With PBEsol, we obtain for In2Ga2S3Se3 (space group C2, No. 5) (remark: without LO-TO splitting) a highest-frequency Γ mode without LO–TO splitting of 317 cm⁻¹.
With PBEsol, we obtain for the MnFe2Ni3 (101) surface (space group P4/mmm, No. 123) (film thickness 4.8 Å) a net magnetization of 1.86 μ_B/atom.
Calculations on Y11ScPd2Ni2 (space group P1, No. 1) (dopants close together) with HSE06 (remark: doubtful: it includes the strain energy of another functional's geometry) yield a pair interaction energy (negative = attractive) of -0.083 eV.
Calculations on a neutral vacancy on the chlorine sublattice (V_Cl) in CaInClBr2 (space group Cmcm, No. 63) (supercell size: 30 atoms) with LDA yield a calculated maximum bandgap in the neighbourhood of the Fermi energy of 1.985 eV and a calculated occupied-unoccupied gap of 0.209 eV.
With r²SCAN, we obtain for a (100)-oriented slab of Mn2ZrGe2 (about 8 Å thick, orientation given in the ordered crystal's axes, with nickel in place of the outermost manganese) a net magnetization of 0.66 μ_B/atom.
Calculations on the (100) surface of BaZnO2 (space group Pna21) (12.6 Å film) with PBEsol yield an electron affinity of 1.07 eV.
With rev-vdW-DF2, we obtain for Mo3WS8 (space group Imm2) a calculated VBM–CBM gap of 0.88 eV.
With LDA, we obtain for the GaAl4N5 (110) surface (space group I4/m, No. 87) (film thickness 4.6 Å) an ionization energy of 5.36 eV.
Calculations on a neutral vacancy on the silicon sublattice (V_Si) (site 2 of 2) in Sn3Ge3Si2 (space group R3m, No. 160) (supercell size: 32 atoms) with r²SCAN yield a largest displacement magnitude among host-lattice atoms of 2.029 angstrom.
With r²SCAN, we obtain for a (001)-oriented slab of Rh2Ni3 (~13 Å slab cut parallel to the {110} planes of the cubic parent structure) a net magnetization of 0.94 μ_B/atom.
Calculations on the (10-10) surface of RhIn2 (space group P-62m) (12.8 Å film) with HISS yield a calculated VBM–CBM gap of 0.00 eV.
In the lab, Ni3Al (phase not stated) shows a band gap of 0 eV (metallic, no gap). Calculations on Ni3Al (space group Pmmn) with MS-PBEl yield a calculated VBM–CBM gap of 0.00 eV.
With PBEsol, we obtain for Sc2ZnGa (space group Fm-3m, No. 225) a density of states within about 0.2 eV of the Fermi energy of 0.674 states/eV per atom and a ⟨v_F⟩ of 3.037 10⁵ m/s.
Calculations on the TaRhCoZn (110) surface (space group F-43m, No. 216) (film thickness 4.2 Å) with HSE06 yield a net magnetization of 0.18 μ_B/atom.
With PBEsol, we obtain for a neutral As vacancy in H2MnAsO5 (space group C2/c) (36-atom cell) (remark: not the ground state) a total spin magnetic moment of the cell of 11 μB and a maximum site-projected spin moment of 2.169 μB.
Calculations on the HfTiN2 (010) surface (space group Pmmn, No. 59) (film thickness 6.6 Å) with PBEsol yield an electron work function of 2.52 eV.
With HSE06, we obtain for the YIrGe (110) surface (space group Pnma, No. 62) (film thickness 7.2 Å) a density of states within about 0.2 eV of the Fermi energy of 0.385 states/eV per atom.
With SevenNet-0 (machine-learned potential), we obtain for the Hf3Si2 (100) surface (space group P4/mbm, No. 127) (film thickness 14.0 Å) a surface formation energy of 2.36 J/m².
With r²SCAN, we obtain for the (100) surface of Cu2GeS3 (copper germanium sulfide) (space group Imm2, No. 44) (film thickness 3.7 Å) a surface formation energy of 0.37 J/m².
Calculations on hafnium incorporated on the niobium sublattice (Hf_Nb) (site 2 of 2) in Ti2WNb2C5 (space group R3m, No. 160) (1-in-8 replacement) with HSE06 yield a substitution energy E_sub of -0.62 eV.
Calculations on a neutral vacancy on the yttrium sublattice (V_Y) in YPdAuAg (space group I-4m2, No. 119) (32-site supercell, all Δμ = 0 relative to the elemental phases) with TM (remark: doubtful: it includes the strain energy of another functional's geometry) yield a defect formation enthalpy ΔH_f of 3.41 eV.
With PBEsol, we obtain for germanium incorporated on the phosphorus sublattice (Ge_P) (site 1 of 5) in Ta3Nb5P8 (space group P1, No. 1) (1-in-16 replacement) a calculated occupied-unoccupied gap of 0.000 eV.
Calculations on the (010) surface of SrWO4 (strontium tungstate) (space group P2/c, No. 13) (film thickness 11.6 Å) with PBEsol yield an electron affinity of 3.00 eV.
With PBEsol, we obtain for the (100) surface of Li2InSbSe4 (space group I-4m2) (13.9 Å film) an electron work function of 4.84 eV.
Calculations on Ni substituting for Cd in zinc-blende CdS (space group F-43m) (1 in 16) with PBEsol yield a substitution energy E_sub of 1.67 eV.
With TM, we obtain for a neutral Y vacancy (site 1 of 3) in Y5Hf3N8 (space group R-3m) (32-atom cell, from the pure elements) (remark: doubtful: it includes the strain energy of another functional's geometry) a defect formation enthalpy ΔH_f of 5.15 eV.
Measurements on Ta3Au (Pm-3n) find a volume of 17.78 Å³/atom (diffraction). Calculations on A15 Ta3Au (space group Pm-3n, No. 223) with HSE06 yield an atomic volume of 17.7 Å³/atom.
Calculations on the (111) surface of Tl2PtCl6 (thallium hexachloroplatinate) (space group Fm-3m, No. 225) (film thickness 22.4 Å) with r2SCAN+SOC yield an ionization energy of 6.93 eV.
With r²SCAN, we obtain for AgAlSiTe4 (space group I-4) a calculated VBM–CBM gap of 1.50 eV.
With PET-OMat-S (machine-learned potential), we obtain for the CaLa2ThN4 (100) surface (space group I4/mmm, No. 139) (film thickness 7.7 Å) a surface formation energy of 0.70 J/m².
Calculations on cobalt incorporated on the nickel sublattice (Co_Ni) in Hf2TiNi4Si4 (space group Immm, No. 71) (1-in-12 replacement) with rev-vdW-DF2 yield a density of states within about 0.4 eV of the Fermi energy of 0.445 states/eV per atom.
Calculations on the Pd4Au5 (100) surface (space group I4/mmm, No. 139) (film thickness 17.0 Å) with HSE06 yield a calculated VBM–CBM gap of 0.00 eV.